DFT results

Task: estimate the DFT-PBEsol result for Ru5Cu2Al3 (space group P2/m, No. 10) (under an applied pressure of 5 GPa).
Answer: DOS near EF (about ±0.2 eV) 1.010 states/eV per atom

Q: What does DFT-PBE give for NaLi2CuMoSe4 (space group P-42m, No. 111) (remark: not the ground state; doubtful)?
A: The DOS near EF (about ±0.2 eV) is 0.256 states/eV per atom and the spin polarization near EF is 87.02 %.

Q: What does vdW-DF-cx give for PdTe2 (space group P-3m1, No. 164)?
A: The DOS near EF (about ±0.2 eV) is 0.521 states/eV per atom, the directionally averaged bare plasma frequency is 5.705 eV, the intraband plasma frequency ωp (E ∥ ab) is 5.847 eV, the ωp ∥ c is 5.410 eV, the orientation-averaged ρλ product is 12.70 10⁻¹⁶ Ω m² and the (ρλ)_ab is 12.38 10⁻¹⁶ Ω m².
When it is measured, the plasma energy is 4.5 eV (in the basal plane, 10 K, infrared reflectivity).

Task: estimate the WC result for Cu2Sb-type MnAlGe.
Answer: DOS near EF (about ±0.2 eV) 0.516 states/eV per atom, spin polarization near EF -47.78 % and maximum local spin moment 1.752 μ_B
Measurements on it find an ordered moment of 1.4 μB (powder, for Mn, neutron diffraction).

Q: What does DFT-PBE give for Zn3Ga (space group Immm) (+1% biaxial strain in the (001) plane)?
A: The DOS near EF (about ±0.2 eV) is 0.296 states/eV per atom, the mean Fermi speed is 12.90 10⁵ m/s and the mean in-plane stress σ∥ (positive = tensile) is 1.058 GPa.

Task: estimate the DFT-PBEsol result for SrTl (space group Pm-3m, No. 221).
Answer: DOS near EF (about ±0.2 eV) 0.567 states/eV per atom and mean Fermi speed 7.774 10⁵ m/s

Task: estimate the r2SCAN+D4 result for L12 Au3Cu (remark: doubtful).
Answer: DOS near EF (about ±0.2 eV) 0.317 states/eV per atom

Q: What does DFT-PBEsol give for Ga4PN2Sb (space group I-42m, No. 121)?
A: The DOS near EF (about ±0.2 eV) is 0.226 states/eV per atom.

Task: estimate the DFT-PBEsol result for TaS2 (space group Pnnm) (on the lattice of RuS2).
Answer: DOS near EF (about ±0.2 eV) 0.706 states/eV per atom

Q: What does DFT-r2SCAN give for CoCu (space group P-6m2, No. 187)?
A: The DOS near EF (about ±0.2 eV) is 0.518 states/eV per atom, the mean Fermi speed is 5.355 10⁵ m/s, the spin polarization near EF is -44.85 % and the maximum local spin moment is 1.889 μ_B.

Task: estimate the revPBE result for WGeSi (space group I4mm, No. 107) (biaxially strained by +1.5% in the (001) plane, cell otherwise fixed).
Answer: DOS near EF (about ±0.2 eV) 0.176 states/eV per atom, mean Fermi speed 4.512 10⁵ m/s, strain energy 9.114 meV/atom and mean in-plane stress σ∥ (positive = tensile) 6.480 GPa

Task: estimate the PBE+D3(BJ) result for hcp Zn (space group P6_3/mmc, No. 194) (uniaxial strain ∥ [0001]: +2%, transverse dimensions constant).
Answer: DOS near EF (about ±0.2 eV) 0.188 states/eV per atom and stress along the uniaxial loading direction (positive for tension) 2.973 GPa

Task: estimate the DFT-PBEsol result for cubic perovskite SrNbO3 (uniaxially strained by -1.5% along [110]).
Answer: DOS near EF (about ±0.2 eV) 0.246 states/eV per atom

Task: estimate the DFT-PBE result for Pd2ZnBi (space group Fm-3m, No. 225) (cell parameters taken from Pd2AgBi).
Answer: DOS near EF (about ±0.2 eV) 0.312 states/eV per atom, mean Fermi speed 7.462 10⁵ m/s, arithmetic mean of the Voigt and Reuss shear moduli 14.73 GPa, aggregate Young's modulus Y (VRH) 41.98 GPa, elastic tensor component C11 108.8 GPa and elastic tensor component C12 85.50 GPa

Q: What does revPBE give for rock-salt InN (space group Fm-3m, No. 225) (remark: doubtful)?
A: The DOS near EF (about ±0.2 eV) is 0.017 states/eV per atom.

Q: What does SCAN give for Co2P2S3Se3 (space group R3, No. 146)?
A: The DOS near EF (about ±0.2 eV) is 0.151 states/eV per atom.

Q: What does DFT-PBEsol give for Pt3Zn3Sn2 (space group Pmm2, No. 25) (+1% equibiaxial strain in (010))?
A: The DOS near EF (about ±0.2 eV) is 0.359 states/eV per atom and the mean in-plane stress σ∥ (positive = tensile) is 1.718 GPa.

Task: estimate the r2SCAN+rVV10 result for Ti2CCl2 MXene.
Answer: DOS near EF (about ±0.2 eV) 0.294 states/eV per atom

Q: What does RPBE give for RhCuAl2 (space group P4/mmm)?
A: The DOS near EF (about ±0.2 eV) is 0.308 states/eV per atom and the mean Fermi speed is 6.991 10⁵ m/s.

Q: What does DFT-PBEsol give for Co2Ni2As3P (space group Pmm2, No. 25) (under an applied pressure of 10 GPa)?
A: The DOS near EF (about ±0.2 eV) is 0.570 states/eV per atom.

Task: estimate the rVV10 result for SnHgSeTe (space group Pm, No. 6) (+0.8% equibiaxial strain in (100)) (remark: doubtful: the k-mesh, or the interpolation on it, may be too coarse).
Answer: DOS near EF (about ±0.2 eV) 0.435 states/eV per atom

Q: What does DFT-PBEsol give for PbTiCSn (space group Pmm2, No. 25)?
A: The DOS near EF (about ±0.2 eV) is 0.598 states/eV per atom.

Task: estimate the rSCAN result for NbP (space group P-6m2, No. 187) (remark: doubtful).
Answer: DOS near EF (about ±0.2 eV) 0.200 states/eV per atom

Q: What does DFT (LDA) give for Hf2CGe (space group Imm2)?
A: The DOS near EF (about ±0.2 eV) is 0.698 states/eV per atom and the mean Fermi speed is 3.363 10⁵ m/s.